Calculated properties

crystal  space group  functional  result  experiment
wadsleyite (magnesium orthosilicate)  -  HSE06 hybrid DFT  calculated least direct gap 6.66 eV; density 3.47 g/cm³; energy above competing phases 48 meV/atom  density 3.474 g/cm³ (wadsleyite); Mg2SiO4 (forsterite, Pnma): band gap 8.7 eV (300 K, normal-incidence specular reflectance)
LuSbBr₃  P-3, #147  HSE06 hybrid DFT  calculated least direct gap 1.45 eV; calculated band gap with spin-orbit coupling 1.14 eV  -
FeSbSe  P2₁/c, #14  HSE06 hybrid DFT  calculated least direct gap 1.45 eV  -
LiCa₂YS₄  Cmmm, #65  r2SCAN meta-GGA  calculated least direct gap 2.68 eV  -
cubic strontium manganite  -  HSE06 hybrid DFT  calculated least direct gap 1.98 eV; density 5.86 g/cm³; energy above competing phases 48 meV/atom  SrMnO3 (4H hexagonal perovskite, P63/mmc): band gap 2.5 eV (film, UV-Vis transmission)
CdGeTeO₆  P312, #149  HSE06 hybrid DFT  calculated least direct gap 4.25 eV  -
AgPbBiO₂Te  P4/nmm, #129  HSE06 hybrid DFT  calculated least direct gap 1.40 eV  -
Tl₃AgI₄  Pmmn, #59  r²SCAN+rVV10  calculated least direct gap 2.74 eV  -
lithium hexafluorostannate  P-31m, #162  HSE06 hybrid DFT  calculated least direct gap 7.72 eV  -
ZrSn₂O₆  Cmmm, #65  HSE06 hybrid DFT  calculated least direct gap 3.40 eV; calculated band gap with spin-orbit coupling 3.41 eV; density 6.38 g/cm³; energy above competing phases 23 meV/atom  -
Tl₄CdO₃  R-3m, #166  HSE06 hybrid DFT  calculated least direct gap 1.36 eV  -
CdIn₃GeN₅  C222₁, #20  HSE06 hybrid DFT  calculated least direct gap 0.95 eV; calculated band gap with spin-orbit coupling 0.95 eV  -